DFT results

Crystal & Space group & Case & Functional & Remark & Conduction band minimum below the vacuum level [eV] & observed \\
\hline
ZrSe2 & P63mc & sheet, 1 layer & r2SCAN+rVV10 & - & 5.15 & ZrSe2 (P-3m1): electron affinity 5.02 eV ((001) face, photoemission threshold minus known band gap) \\
Sr2OTe & Cmcm & (110) surface, 4.1 Å film & HISS+SOC & - & 1.79 & - \\
BiTeCl & P63mc & sheet, 1 layer & r2SCAN+D3(BJ) & doubtful & 3.99 & - \\
TlCdInBr$_6$ & P312, trigonal & (11-20) face, t$_{film}$ = 10.5 Å & r2SCAN meta-GGA & - & 3.99 & - \\
pyroxene-type BiGaO$_3$ & - & (001) face, t$_{film}$ = 14.9 Å & DFT (PBEsol) & - & 3.01 & - \\
In$_3$P$_2$As & Cc, monoclinic & (010) face, t$_{film}$ = 18.9 Å & DFT-LDA & - & 4.57 & - \\
Hf$_2$SnSe$_6$ & - & vanadium on the tin site in a sheet, substituted fraction x = 1/4 & DFT-LDA & - & 6.01 & - \\
laurionite-type BaHOCl & - & (010) face, t$_{film}$ = 7.1 Å & HSE12 & - & 0.83 & - \\
uranyl difluoride (UO$_2$F$_2$) & R-3m, rhombohedral & free-standing 2D crystal, thickness of 3 layers & rVV10+SOC & - & 7.17 & - \\
λ-manganese dioxide & - & (001) face, t$_{film}$ = 6.0 Å & HSE06 hybrid DFT & not the ground state & 4.83 & MnO2 (β, P42/mnm): electron affinity 5.29 eV (pyrolytic, high vacuum after heat treatment) \\
In$_3$Al$_2$P$_3$As$_2$ & Imm2, orthorhombic & (100) face, t$_{film}$ = 6.1 Å & HSE06 hybrid DFT & - & 4.58 & - \\
Ga2SSeTe & Cc & (010) surface, 13.7 Å film & DFT (PBEsol) & - & 4.49 & - \\
InAlAsSb & R3m, rhombohedral & (11-20) face, t$_{film}$ = 4.3 Å & DFT (PBEsol) & - & 3.70 & - \\
alpha-cristobalite SiO2 & P41212 & (001) surface, 10.6 Å film & r2SCAN meta-GGA & - & 4.00 & SiO2 (amorphous): electron affinity 0.9 eV (300 K, approximate) \\
SnGe$_2$Se$_2$Te & Cmc2$_1$, orthorhombic & (110) face, t$_{film}$ = 17.1 Å & HSEsol & - & 3.57 & - \\
Li$_4$BaAs$_2$ & R-3m, rhombohedral & (11-20) face, t$_{film}$ = 11.1 Å & HISS & - & 2.42 & - \\
In$_2$Ga$_3$P$_2$Sb$_3$ & Cm, monoclinic & (010) face, t$_{film}$ = 8.5 Å & r2SCAN+D3(BJ)-ATM & - & 3.89 & - \\
YSiO & R-3m, rhombohedral & (11-20) face, t$_{film}$ = 3.8 Å & HSE06 hybrid DFT & - & 2.99 & - \\
BiSbSe2Te & R3m & sheet, 1 layer & DFT-LDA & - & 5.04 & - \\
Sb2SeTe2 & P21/m & sheet, 1 layer & r2SCAN+D3(BJ) & - & 4.30 & - \\
strontium tellurate (SrTeO$_4$) & C2/c, monoclinic & (001) face, t$_{film}$ = 8.2 Å & DFT (PBEsol) & - & 4.44 & - \\
CsCl2 & C2/m & (010) surface, 7.1 Å film & HSE03 & - & 3.65 & - \\
perovskite SrIrO$_3$ & - & (001) face, t$_{film}$ = 11.0 Å & DFT (PBEsol) & - & 4.93 & - \\
SrCdAsI & R-3m, rhombohedral & free-standing 2D crystal, thickness of 2 layers & rVV10 & - & 5.06 & - \\
NaLuSe2 & R-3m & (11-20) surface, 10.0 Å film & DFT (PBEsol) & - & 3.10 & - \\
WMoSe$_2$Te$_2$ & Cm, monoclinic & free-standing 2D crystal, thickness of 2 layers & rVV10 & doubtful & 4.04 & - \\
MgCd$_4$O$_5$ & I-4, tetragonal & (100) face, t$_{film}$ = 11.8 Å & DFT (PBEsol) & - & 5.59 & - \\
cesium bromide (CsBr) & P6$_3$/mmc, hexagonal & (11-20) face, t$_{film}$ = 12.4 Å & MS2 & - & 1.04 & - \\
GaO & Immm & (010) surface, 9.9 Å film & r2SCAN meta-GGA & - & 2.96 & - \\
BaAgBiTe3 & P21/m & (010) surface, 9.0 Å film & DFT (PBEsol) & - & 3.58 & - \\
ceria (cerium(IV) oxide) & - & (111) face, t$_{film}$ = 6.2 Å & HSE06 hybrid DFT & - & 3.58 & CeO2 (Fm-3m): electron affinity 4 eV (from conduction band minimum versus vacuum) \\
SrHN & Pnma & (010) surface, 5.8 Å film & vdW-DF-cx & - & 2.19 & - \\